Simulation summary

Compound & Space group & Case & Theory & Remark & Result & experiment \\
\hline
AgCuCdSiSe$_4$ & I$\bar{4}$ & - & PBEsol & - & theoretical largest energy gap near the Fermi level 0.243 eV; theoretical energy separation between the highest filled and lowest empty states 0.243 eV & - \\
Zr$_2$I$_5$Cl & Amm2 & - & r2SCAN+rVV10 & - & theoretical largest energy gap near the Fermi level 0.751 eV; theoretical energy separation between the highest filled and lowest empty states 0.267 eV & - \\
InGa$_6$As$_7$ & R3 & Sb$_{As}$ defect (site 2 of 3), 1/14 substitution & HSE06 & - & theoretical largest energy gap near the Fermi level 1.048 eV; theoretical energy separation between the highest filled and lowest empty states 1.048 eV & - \\
Ba4SiGe & R-3m & - & r2SCAN50 & doubtful & theoretical largest energy gap near the Fermi level 2.084 eV & - \\
KLiZnO2 & C2/m & B substituting for Zn, 1 in 6 & r2SCAN-L & - & theoretical largest energy gap near the Fermi level 2.285 eV; theoretical energy separation between the highest filled and lowest empty states 0.000 eV & - \\
Ga$_2$S$_2$Te & I4$_1$md & O$_{S}$ defect, 1/16 substitution & PBEsol & - & theoretical largest energy gap near the Fermi level 1.944 eV; theoretical energy separation between the highest filled and lowest empty states 1.944 eV & - \\
CdZn$_2$S$_3$ & R3m & Sb$_{Zn}$ defect (site 1 of 2), 1/8 substitution & HSE06 & - & theoretical largest energy gap near the Fermi level 0.529 eV; theoretical energy separation between the highest filled and lowest empty states 0.516 eV; total magnetic moment per cell 1 Bohr magnetons; maximum spin magnetic moment on a single atom 0.347 Bohr magnetons & - \\
Fr2RbScF6 & Fm-3m & Zr substituting for Sc, 1 in 4 & HSE06 & - & theoretical largest energy gap near the Fermi level 7.851 eV; theoretical energy separation between the highest filled and lowest empty states 0.403 eV; total magnetic moment per cell 1 Bohr magnetons; maximum spin magnetic moment on a single atom 0.754 Bohr magnetons & - \\
SrBiO$_2$Cl & P2$_1$/m & neutral Cl$_{i}$ defect, 30-atom supercell & r2SCAN+D3(BJ) & - & theoretical largest energy gap near the Fermi level 3.568 eV; theoretical energy separation between the highest filled and lowest empty states 0.413 eV & undoped SrBiO2Cl (Cmcm): band gap = 3.5 eV (powder) \\
Al$_3$PSb$_2$ & Pm & - & MS-PBEl & - & theoretical largest energy gap near the Fermi level 1.013 eV; theoretical energy separation between the highest filled and lowest empty states 1.013 eV & - \\
Y$_3$Sc$_2$In$_3$N$_8$ & Cm & - & vdW-DF3-opt2 & - & theoretical largest energy gap near the Fermi level 1.010 eV; theoretical energy separation between the highest filled and lowest empty states 1.010 eV & - \\
gallium selenide & P$\bar{6}$m2 & Bi$_{Ga}$ defect (site 1 of 2), 6.25% Bi doping & rev-vdW-DF2 & - & theoretical largest energy gap near the Fermi level 0.651 eV; theoretical energy separation between the highest filled and lowest empty states 0.651 eV & undoped GaSe (epsilon (2H) layered polytype, P-6m2): band gap = 1.95 eV (optical absorption) \\
2H-YCuO$_2$ & - & - & mBEEF & - & theoretical largest energy gap near the Fermi level 3.101 eV; theoretical energy separation between the highest filled and lowest empty states 3.101 eV & YCuO2 (phase not stated): optical gap = 3.5 eV \\
chalcopyrite ZnSnAs2 & I-42d & Cd substituting for Sn, 1 in 10 & HSE06 & - & theoretical largest energy gap near the Fermi level 0.602 eV; theoretical energy separation between the highest filled and lowest empty states 0.000 eV & undoped ZnSnAs2 (I-42d): band gap = 0.73 eV \\
In3Ga2AlN6 & R3 & Cd substituting for Ga (site 1 of 2), 1 in 4 & PBEsol+D3(BJ) & doubtful & theoretical largest energy gap near the Fermi level 0.574 eV & - \\
Ca4Bi2O & I4/mmm & neutral Ca vacancy (10-fold site), 35-atom cell & HISS & doubtful: the moment doesn't fit the electron count, so bands are partly filled on this k-mesh & theoretical largest energy gap near the Fermi level 1.688 eV; theoretical energy separation between the highest filled and lowest empty states 0.000 eV; total magnetic moment per cell 1.25 Bohr magnetons; maximum spin magnetic moment on a single atom 0.192 Bohr magnetons & - \\
CaTiGeO$_5$ & C2/c & - & HSE06 & - & theoretical largest energy gap near the Fermi level 4.516 eV; theoretical energy separation between the highest filled and lowest empty states 4.516 eV & - \\
SrPb$_2$Ti$_3$O$_9$ & Pm & - & AM05+U & - & theoretical largest energy gap near the Fermi level 2.633 eV; theoretical energy separation between the highest filled and lowest empty states 2.633 eV & - \\
ferroelectric lithium tantalate & - & Se$_{Li}$ defect, 1/8 substitution & HSE06 & doubtful & theoretical largest energy gap near the Fermi level 1.781 eV & undoped LiTaO3 (R3c): band gap = 4.8 eV \\
Zn$_4$Se$_3$Te & Amm2 & neutral V$_{Zn}$ defect (next to 2 Se and 2 Te), 32-atom supercell & HSE06 & - & theoretical largest energy gap near the Fermi level 1.513 eV; theoretical energy separation between the highest filled and lowest empty states 0.000 eV & - \\
Ba$_3$Sn$_2$O$_7$ & Cmmm & S$_{O}$ defect (site 4 of 4), 1/14 substitution & HSE06 & - & theoretical largest energy gap near the Fermi level 2.720 eV; theoretical energy separation between the highest filled and lowest empty states 2.720 eV & - \\
tellurium trioxide & R$\bar{3}$c & Rh$_{Te}$ defect, 1/8 substitution & r2SCAN+SOC & - & theoretical largest energy gap near the Fermi level 0.642 eV; theoretical energy separation between the highest filled and lowest empty states 0.642 eV & undoped TeO3 (VF3-type rhombohedral (phase I, beta-TeO3), R-3c): band gap = 3.25 eV (powder) \\
In$_3$SbS$_6$ & P2$_1$/m & Si$_{Sb}$ defect, 1/4 substitution & B3LYP & - & theoretical largest energy gap near the Fermi level 1.608 eV; theoretical energy separation between the highest filled and lowest empty states 1.608 eV; total magnetic moment per cell 1 Bohr magnetons; maximum spin magnetic moment on a single atom 0.269 Bohr magnetons & - \\
Ga5Al3Sb8 & Pm & Zn substituting for Al (site 2 of 2), 1 in 6 & HSE06 & - & theoretical largest energy gap near the Fermi level 0.822 eV; theoretical energy separation between the highest filled and lowest empty states 0.000 eV & - \\